- AlN [F-43m], +2.4% uniaxial strain along [111]: PBE V/N 10.9 A^3/atom; vs observed: unstrained AlN (P63mc): volume = 10.43 Å³/atom (diffraction)
- Cl3 Cu4 I1 [#215]: GFN1-xTB (tight binding) V/N 22.9 A^3/atom